Computed values

When K$_{2}$NaSb (F$\bar{4}$3m) is calculated with PBEsol (remark: without LO-TO splitting), the highest-frequency Γ mode without LO–TO splitting is 133 cm^-1. When Ca$_{4}$AsSbO (I4mm) (+0.8% biaxial strain in the (100) plane) is calculated with r²SCAN (remark: without LO-TO splitting), the highest-frequency Γ mode without LO–TO splitting is 384 cm^-1. We ran MEAM (force field) on 27R-silicon carbide (R3m) (+3% uniaxial strain along [1-100]) (remark: without LO-TO splitting) and found that its highest-frequency Γ mode without LO–TO splitting is 1190 cm^-1. Experiment gives unstrained SiC (3-layer polytype, F-43m) a highest zone-centre phonon of 795 cm⁻¹ (Raman). We ran PET-OMat-S (machine-learned potential) on Ir$_{2}$Cu$_{2}$Ni (C2/m) (remark: without LO-TO splitting) and found that its highest-frequency Γ mode without LO–TO splitting is 267 cm^-1. We ran PBEsol on CuIn (P6$_{3}$/mmc) (+3% uniaxial strain along [1-100]) (remark: doubtful: the k-mesh, or the interpolation on it, may be too coarse; without LO-TO splitting) and found that its highest-frequency Γ mode without LO–TO splitting is 248 cm^-1. We ran PBEsol on M-yttrium tantalate (C2/c) (+3% uniaxial strain along [100], other dimensions held) (remark: without LO-TO splitting) and found that its highest-frequency Γ mode without LO–TO splitting is 787 cm^-1. When unstrained YTaO4 (C2/c) is measured, the highest zone-centre phonon is 825 cm⁻¹ (powder, Raman at room temperature). When Sc$_{4}$SiO$_{8}$ (C2/m) is calculated with PBEsol (remark: without LO-TO splitting), the highest-frequency Γ mode without LO–TO splitting is 900 cm^-1. When Na$_{2}$HgSiS$_{4}$ (I$\bar{4}$2m) (-1.5% uniaxial strain along [110]) is calculated with r²SCAN (remark: without LO-TO splitting), the highest-frequency Γ mode without LO–TO splitting is 534 cm^-1. We ran PBEsol on AsTeS (C2/m) (remark: without LO-TO splitting) and found that its highest-frequency Γ mode without LO–TO splitting is 386 cm^-1. When WCu$_{2}$ (P6/mmm) (on the lattice of TiCu2) is calculated with EAM (force field) (remark: without LO-TO splitting), the highest-frequency Γ mode without LO–TO splitting is 241 cm^-1. When Rb$_{2}$ZnSnTe$_{4}$ (I$\bar{4}$2m) (on the lattice of Rb2ZnGeTe4) is calculated with HSE06 (remark: without LO-TO splitting), the highest-frequency Γ mode without LO–TO splitting is 207 cm^-1. We ran HISS+SOC on IrGe$_{2}$ (P6/mmm) (remark: without LO-TO splitting) and found that its highest-frequency Γ mode without LO–TO splitting is 191 cm^-1. We ran PET-OMat-S (machine-learned potential) on ordered In$_{1.5}$Al$_{0.5}$AsBi (P3m1) (remark: without LO-TO splitting) and found that its highest-frequency Γ mode without LO–TO splitting is 312 cm^-1. When ordered Sr$_{0.25}$Ca$_{0.75}$O (Pm$\bar{3}$m) (+2% biaxial strain in the (001) plane) is calculated with r2SCAN+D3(BJ)-ATM (remark: without LO-TO splitting), the highest-frequency Γ mode without LO–TO splitting is 425 cm^-1. When BeOsPb (I4mm) is calculated with N12 (remark: without LO-TO splitting), the highest-frequency Γ mode without LO–TO splitting is 462 cm^-1. We ran LDA on ε-InSe (P-6m2) (+1.5% uniaxial strain along [11-20]) (remark: without LO-TO splitting) and found that its highest-frequency Γ mode without LO–TO splitting is 229 cm^-1. As measured, unstrained InSe (P-6m2) has a highest zone-centre phonon of 226 cm⁻¹ (Raman scattering). We ran r²SCAN on CsK$_{2}$AgO$_{2}$ (I4/mmm) (remark: without LO-TO splitting) and found that its highest-frequency Γ mode without LO–TO splitting is 510 cm^-1. We ran SevenNet-l3i5 (machine-learned potential) on TiGeO4 (I-4m2) (-1.2% biaxial strain in the (110) plane) (remark: without LO-TO splitting) and found that its highest-frequency Γ mode without LO–TO splitting is 687 cm^-1. When Ti2Pt2Ni2InAl (P-4m2) is calculated with HSE06 (remark: without LO-TO splitting), the highest-frequency Γ mode without LO–TO splitting is 320 cm^-1. We ran r²SCAN on NbGaCl$_{6}$ (R$\bar{3}$) (remark: without LO-TO splitting) and found that its highest-frequency Γ mode without LO–TO splitting is 353 cm^-1. When LaAg2GeSi (I4mm) is calculated with SevenNet-0 (machine-learned potential) (remark: without LO-TO splitting), the highest-frequency Γ mode without LO–TO splitting is 322 cm^-1. When MgPb$_{2}$S$_{2}$Se (I4/mmm) is calculated with r²SCAN (remark: without LO-TO splitting), the highest-frequency Γ mode without LO–TO splitting is 283 cm^-1. We ran LDA on C54 titanium digermanide (remark: without LO-TO splitting) and found that its highest-frequency Γ mode without LO–TO splitting is 322 cm^-1. When Sc$_{2}$Se (P6$_{3}$mc) is calculated with HSE06 (remark: without LO-TO splitting), the highest-frequency Γ mode without LO–TO splitting is 241 cm^-1.